In the lab, BaBiO3 (C2/m) shows a volume of 16.51 Å³/atom (diffraction). According to RPBE, monoclinic barium bismuth oxide in C2/m has a volume of 18 Å³ per atom. When Bi (R-3m) is measured, the bulk modulus is 34.23 GPa (single crystal, 4.2 K, from ultrasonic pulse-echo elastic constants). At the r2SCAN+D4 level, simple cubic Bi in Pm-3m shows a bulk modulus of 53 GPa.